First-principles data

| Crystal | Space group | System | Functional | Remark | Atomic volume [Å³ per atom] | expt. |
|---|---|---|---|---|---|---|
| TlIn4Br5 | Immm | - | DFT-PBEsol | - | 34.4 | - |
| ScZrP2 | R-3m | - | DFT-PBEsol | - | 17.9 | - |
| ScZrV2P2 | I4mm | - | OFR2 | - | 15.2 | - |
| YMoC2 | P6_3/mmc | - | DFT-r2SCAN | - | 12.5 | - |
| NaPt2S3 | R-3m | - | DFT (LDA) | - | 19.5 | - |
| Nb8Ag | I4/mmm | +1% biaxial strain in the (001) plane | DFT-PBEsol | - | 17.7 | - |
| K2SnBr4 | C2/m | - | PET-MAD-S 1.6 (machine-learned potential) | - | 35.2 | - |
| carbon dioxide | Pa-3 | - | HSE06+D3 | doubtful: two programs disagree under rVV10 | 15.1 | volume = 14.82 Å³/atom (150 K, diffraction) |
| LiVPtZn | F-43m | - | SCAN | - | 13.0 | - |
| CaBi2ZrO6 | R3 | at 6 GPa | DFT-r2SCAN | - | 14.1 | - |
| half-Heusler CuMgBi | - | - | DFT-r2SCAN | - | 21.4 | - |
| CaMnSi2O6 | R-3 | -1% uniaxial strain along [11-20] | DFT-PBEsol | - | 12.4 | unstrained CaMnSi2O6 (C2/c): volume = 11.65 Å³/atom (diffraction) |